Calculated properties

In experiments on PbS (Fm-3m), the formation enthalpy is -98.32 kJ/mol (single crystal, 298.15 K). At the MACE-MPA-0 (machine-learned potential) level, B1 PbS shows an energy of formation of -0.5 eV per atom. According to PBE, CdCoO2 (space group Pmc21, no. 26) (spins alternating (100) planes) has a density of states within about 0.4 eV of the Fermi level of 0.333 states/eV per atom and a largest spin moment on one atom of 2.422 μB. As measured, unstrained AlSb (F-43m) has a band gap of 1.6 eV (300 K). According to PBE0, cubic AlSb (+1.5% biaxial strain in the (111) plane) has a theoretical band gap of 2.2 eV. According to PET-OMat-S (machine-learned potential), Ir2PtNi (space group P3m1, no. 156) has an energy of formation of 0.1 eV per atom. At the PET-OMat-S+D3(BJ) (machine-learned potential) level, Sc2In2AlN5 (space group R3m, no. 160) shows an energy of formation of -1.0 eV per atom. According to PBE, InF3 (space group Pnma, no. 62) (remark: doubtful) has a hole mass (harmonic mean over directions) of 4.925 m_e. According to MACE-MPA-0 (machine-learned potential), Ce2Al2GeSi (space group Imm2, no. 44) (-1% uniaxial strain along [001]) has an energy relative to the unstrained cell of 0.962 meV/atom and a uniaxial stress, positive in tension of -1.413 GPa. At the PET-OMat-S (machine-learned potential) level, Ti3Ta5C4 (space group P3m1) (-1% biaxial strain in the (0001) plane) shows an energy relative to the unstrained cell of 3.684 meV/atom and a mean in-plane stress, positive in tension of -4.453 GPa. According to PBEsol, Hf3Ni (space group P63/mmc) (at 5 GPa) has a density of states within about 0.2 eV of the Fermi level of 1.073 states/eV per atom. According to PBEsol, ordered RuGe0.25Si0.75 (space group Pm, no. 6) has a volume of 14 Å³ per atom. According to PBE, Tl6VNbO8 (space group Amm2, no. 38) (-0.8% biaxial strain in the (001) plane) has a volume of 22 Å³ per atom. According to PBEsol, Ga3PAs2 (space group P3m1, no. 156) (-2% uniaxial strain along [1-100]) has a mean transverse strain of 0.457 %. According to PET-OMat-S (machine-learned potential), HfCoNiSi2 (space group I-4m2, no. 119) has a shear modulus (Hill average) of 81.41 GPa, a Young's modulus (Hill average) of 212.0 GPa, an elastic constant C11 of 252.9 GPa, an elastic constant C12 of 124.1 GPa, an elastic constant C13 of 145.8 GPa and an elastic constant C33 of 276.1 GPa. According to PBE, Mo2Co (space group Fm-3m) (remark: not the ground state; doubtful) has a largest spin moment on one atom of 0.265 μB. According to PBE, RuAu4 (space group R-3m, no. 166) (-0.75% biaxial strain in the (0001) plane) has a density of states within about 0.2 eV of the Fermi level of 0.683 states/eV per atom, a spin polarisation near the Fermi level of 5.34 %, a largest spin moment on one atom of 0.878 μB and a mean in-plane stress, positive in tension of -1.872 GPa. According to GW (G0W0@PBE), Ba2AlTaO6 (space group Fm-3m, no. 225) (started as R-3) has a theoretical band gap of 5.3 eV. At the AM05 level, ScCdInO4 (space group R3m, no. 160) shows an energy of formation of -2.1 eV per atom. At the PBEsol level, HfZr5N6 (space group P2/m, no. 10) shows a lowest optical phonon at the zone centre (negative if imaginary) of 125.1 cm⁻¹. According to PBE, ZrSiC2 (space group P3m1) has a theoretical smallest direct gap of 1.214 eV. At the LDA+SOC level, Zr4C3N (space group R-3m, no. 166) shows a theoretical band gap of 0.0 eV. At the MACE-MPA-0 (machine-learned potential) level, Pb2AlBiO6 (space group P4/mmm, no. 123) shows a volume of 14 Å³ per atom. At the SevenNet-0 (machine-learned potential) level, Mg2TiSiO6 (space group R3, no. 146) shows a lowest optical phonon at the zone centre (negative if imaginary) of 196.5 cm⁻¹. According to r2SCAN, ordered Cd0.5Zn0.5O (space group R3m, no. 160) (-1.5% biaxial strain in the (10-10) plane) has an energy relative to the unstrained cell of 2.909 meV/atom and a mean in-plane stress, positive in tension of -2.213 GPa. Measurements on MoP (P-6m2) find a volume of 14.35 Å³/atom (diffraction). According to r2SCAN, MoP (space group P63/mmc) has a volume of 14 Å³ per atom. According to HSE06+SOC, MgZnSe2 (space group P3m1) has a theoretical band gap of 2.5 eV. At the WC level, Pd3Au3Sn2 (space group R-3m, no. 166) shows a theoretical band gap of 0.0 eV. Measurements on LaFeO3 (orthorhombic perovskite, Pnma) find an ordered moment of 4.6 μB (for Fe). At the HSE06 level, LaFeO3 (space group P3m1, no. 156) shows a largest spin moment on one atom of 4.145 μB. According to PBEsol, a two-dimensional structure of MoW3Se6Te2 (remark: doubtful) has an electron affinity of 3.5 eV. At the PBE level, ScTaO4 (space group P-4m2, no. 115) (remark: doubtful) shows a mean electron mass of 0.69 electron masses. At the PBEsol level, TiNbN2 (space group C2/m, no. 12) (-3% biaxial strain in the (001) plane) shows a longest distance from Ti to its first shell of neighbours of 2.111 Å and a strain normal to the (001) plane of 2.687 %. At the PBE+D3(BJ) level, Al4Te2SeS (space group P3m1, no. 156) shows a hole mass (harmonic mean over directions) of 0.335 m_e. In the lab, unstrained Li2CO3 (C2/c) shows an optical gap of 7.5 eV (roughly, between 7.1 and 7.6 eV by the onset's assumed shape, at 295 K, by reflection electron energy loss spectroscopy). According to HSE06@PBE, zabuyelite (Li2CO3) (space group C2/c) (+0.8% biaxial strain in the (001) plane) has a theoretical smallest direct gap of 7.294 eV.